Computed values

Within WC, L10 PtNi ((100) plane strained biaxially by -1.2%) is found to have a density of states within about 0.2 eV of the Fermi level of 1.607 states/eV per atom, a mean Fermi velocity of 3.059 10⁵ m/s, a spin polarisation near the Fermi level of -27.95 % and a largest spin moment on one atom of 0.583 μB. In experiments on unstrained Ni0.5Pt0.5 (alloy, Fm-3m), the ordered moment is 0.28 μB (for Ni, magnetic diffuse neutron scattering). Within DFT-PBEsol, YbAs (Fm-3m) (remark: doubtful) is found to have a density of states within about 0.2 eV of the Fermi level of 0.114 states/eV per atom. PtTi3Si4 (Pm, #6) was studied in DFT-r2SCAN, where its density of states within about 0.2 eV of the Fermi level equals 0.559 states/eV per atom. alpha-WC (ε_[11-20] = -3%, uniaxial) was studied in DFT-r2SCAN, where its density of states within about 0.2 eV of the Fermi level equals 0.121 states/eV per atom, its energy relative to the unstrained cell equals 20.44 meV/atom and its uniaxial stress, positive in tension equals -21.68 GPa.